Calculated properties

GGA-PBEsol predicts that ScAgSe2 [P212121] has a mean atomic volume of 21.3 Å³ per atom. As measured, ZnS (4-layer polytype, P63mc) has a volume of 19.81 Å³/atom (diffraction). r²SCAN predicts that zinc(II) sulfide [P3m1] has a mean atomic volume of 19.6 Å³ per atom. r²SCAN predicts that ZnAg2O4 [I4_1/a] has a mean atomic volume of 11.6 Å³ per atom. rev-vdW-DF2 gives Sn4Se3SC4N4F4 [Pm] (+0.75% biaxial strain in the (001) plane) a mean atomic volume of 20.5 Å³ per atom. SevenNet-0+D3(BJ) (machine-learned potential) gives As4SO7 [P-1] a mean atomic volume of 15.9 Å³ per atom. Experimentally, Tl2S (R3) has a volume of 28.91 Å³/atom (diffraction). GGA-PBEsol predicts that thallous sulfide [C2/m] has a mean atomic volume of 28.3 Å³ per atom. EAM (force field) predicts that Al7Cu4Co [Cmm2] (at 16 GPa) has a mean atomic volume of 13.0 Å³ per atom. In the lab, WO3 (P21/c) shows a volume of 13.24 Å³/atom (diffraction). PET-OMat-S (machine-learned potential) predicts that WO3 [Pm-3m] has a mean atomic volume of 14.3 Å³ per atom. GGA-PBEsol gives InAg6Mg5 [Immm] a mean atomic volume of 17.9 Å³ per atom. r²SCAN predicts that BiSnIn2Au [P3m1] (-1.5% biaxial strain in the (0001) plane) has a mean atomic volume of 27.1 Å³ per atom. GGA-PBEsol gives Co4Ir2MoTa [Cmmm] (+1.5% uniaxial strain along [001]) a mean atomic volume of 12.5 Å³ per atom. In the lab, S (R-3) at ambient pressure shows a volume of 23.56 Å³/atom (183 K, diffraction). HSE06+D3 predicts that rhombohedral sulphur (at 8 GPa) has a mean atomic volume of 17.9 Å³ per atom. r²SCAN gives FeV3Hf2 [R-3m] a mean atomic volume of 15.4 Å³ per atom. SevenNet-l3i5 (machine-learned potential) predicts that Ni4PdCo2Mn [P-4m2] has a mean atomic volume of 11.6 Å³ per atom. PET-OMat-S (machine-learned potential) predicts that CoCu4Ag4 [I4/mmm] (remark: not the ground state) has a mean atomic volume of 14.5 Å³ per atom. PET-OMat-S (machine-learned potential) gives PdBa2S [Imma] a mean atomic volume of 34.6 Å³ per atom. MACE-MPA-0+D3(BJ) (machine-learned potential) gives CdCaPH [R-3m] a mean atomic volume of 18.4 Å³ per atom. In experiments on Fe (Im-3m), the volume is 11.84 Å³/atom (diffraction). LDA gives A15 elemental iron a mean atomic volume of 10.5 Å³ per atom. MACE-MPA-0 (machine-learned potential) predicts that NiPtMoV [Pmmm] has a mean atomic volume of 13.7 Å³ per atom. optB88-vdW gives Mo2Nb2CN3 [P3m1] a mean atomic volume of 10.9 Å³ per atom. GGA-PBEsol predicts that ZrRb2I3Br3 [R-3m] (at 1 GPa) has a mean atomic volume of 35.5 Å³ per atom. BLYP gives LaPt2Ga [P63/mmc] a mean atomic volume of 22.2 Å³ per atom. GGA-PBEsol gives In3PAsSb [Pm] (+2% biaxial strain in the (001) plane) a mean atomic volume of 30.1 Å³ per atom. r²SCAN gives GaCoRuTa [F-43m] a mean atomic volume of 13.9 Å³ per atom.